DFT (r2SCAN) predicts that Ti4TaRe [C2/m] has a volume per atom of 17 Å³/atom.

DFT (r2SCAN) predicts that CaYNi [Cmcm] has a volume per atom of 27 Å³/atom.

Experiment gives Cr2SiO4 (Fddd) a volume of 10.89 Å³/atom (diffraction). hybrid DFT (HSE06) predicts that Cr2SiO4 [Fddd] has a volume per atom of 11 Å³/atom.

DFT (r2SCAN) gives Fe4Pt [R-3m] a volume per atom of 13 Å³/atom.

DFT (r2SCAN) predicts that Ba2NdCu3O6 [P4/mmm] has a volume per atom of 15 Å³/atom.

Experiment gives Ba2LaCu2TaO8 (P4/mmm) a volume of 13.55 Å³/atom (diffraction). hybrid DFT (HSE06) gives Ba2LaCu2TaO8 [P4/mmm] a volume per atom of 14 Å³/atom.

Experiment gives CuSn (P63/mmc) a volume of 19.33 Å³/atom (diffraction). DFT (r2SCAN) gives NiAs-type CuSn a volume per atom of 19 Å³/atom.

hybrid DFT (HSE06) predicts that FeSeO4 [Cmcm] has a volume per atom of 13 Å³/atom.

DFT (r2SCAN) gives CsMo6Te7 [R-3] a volume per atom of 29 Å³/atom.

DFT (r2SCAN) predicts that In2Nb3S6 [R32] has a volume per atom of 23 Å³/atom.

DFT (r2SCAN) predicts that Fe5Al6 [Immm] has a volume per atom of 13 Å³/atom.

hybrid DFT (HSE06) predicts that Cs4Pd(PO4)2 [P-1] has a volume per atom of 22 Å³/atom.

DFT (r2SCAN) predicts that AgAl4 [R-3m] has a volume per atom of 16 Å³/atom.

OFR2 predicts that Ti4PdCu [P4/mmm] has a volume per atom of 15 Å³/atom.

Measurements on YTl (Pm-3m) find a volume of 26.39 Å³/atom (diffraction). DFT (r2SCAN) predicts that CsCl-type YTl [Pm-3m] (without spin polarization) has a volume per atom of 27 Å³/atom.

r2SCAN+U predicts that Pb8Ti8O23 [Pm] has a volume per atom of 13 Å³/atom.